## CoPd$_{2}$Zn intermetallic [No. 99], +0.75% biaxial strain in the (001) plane
r2SCAN results
net spin moment: 0.48 μB/atom

## URhAl intermetallic [No. 189], +1.5% uniaxial strain along [0001]
HSE06 results
net spin moment: 0.76 μB/atom
lab value: unstrained URhAl (P-62m): saturation moment per atom = 0.35 μB (single crystal, 2 K, SQUID magnetometry)

## Cr$_{4}$TlGa intermetallic [No. 129]
PBEsol results
remark: doubtful
net spin moment: 0.05 μB/atom

## RbIrBiO6 [P312]
SCAN results
net spin moment: 0.00 μB/atom

## MgLa$_{2}$Co$_{2}$ intermetallic [No. 65], spins alternating (001) planes
r2SCAN results
net spin moment: 0.00 μB/atom

## CrPtGa intermetallic [No. 156]
PBEsol results
remark: doubtful
net spin moment: 0.22 μB/atom

## cobalt copper oxide CoCuO$_{4}$ [No. 109], at 8 GPa
PBEsol results
net spin moment: 0.28 μB/atom

## Mn3Fe3Pt2Ni2 [P4mm], at 6 GPa
r2SCAN results
net spin moment: 2.12 μB/atom

## NpAsS [No. 129]
PBEsol results
net spin moment: 1.20 μB/atom

## Ti$_{5}$Co$_{4}$Al intermetallic [No. 123]
optB86b-vdW results
net spin moment: 0.22 μB/atom

## Ni$_{2}$Cu intermetallic [No. 164]
revTPSS results
net spin moment: 0.32 μB/atom

## PrVOSe2 [C2/m], -1.5% biaxial strain in the (001) plane, other dimensions held
PBEsol results
net spin moment: 0.80 μB/atom

## TaFe$_{4}$Zn intermetallic [No. 216]
SOGGA11 results
net spin moment: 0.96 μB/atom

## HfCoNi4 [F-43m]
PBEsol results
net spin moment: 0.37 μB/atom

## Ir$_{2}$Co$_{3}$ intermetallic [No. 139]
PBEsol results
net spin moment: 0.93 μB/atom

## CrIBr$_{2}$ [No. 5], spins alternating (001) planes
TASK results
net spin moment: 0.00 μB/atom

## Ru$_{2}$MoAl$_{7}$Co intermetallic [No. 8]
HSE06 results
net spin moment: 0.16 μB/atom

## titanium manganese sulfide Ti$_{3}$MnS$_{6}$ [No. 148]
WC results
net spin moment: 0.29 μB/atom

## gadolinium platinum germanide GdPt$_{3}$Ge [No. 99]
PBEsol+SOC results
net spin moment: 1.39 μB/atom

## Mn$_{2}$Ga$_{5}$ intermetallic [No. 127]
PBEsol results
net spin moment: 0.57 μB/atom
lab value: saturation moment per atom = 0.3871 μB (magnetisation measurement)

## Rh$_{4}$Co$_{5}$Ni intermetallic [No. 187]
LDA (VWN) results
net spin moment: 0.97 μB/atom

## CoPd$_{5}$ intermetallic [No. 155], -3% biaxial strain in the (0001) plane, other dimensions held
r2SCAN results
net spin moment: 0.64 μB/atom

## sodium copper fluoride Na$_{2}$CuF$_{4}$ [No. 14]
PBEsol results
net spin moment: 0.14 μB/atom

## barium uranium cobalt sulfide Ba$_{2}$UCoS$_{6}$ [No. 225]
AM05 results
net spin moment: 0.10 μB/atom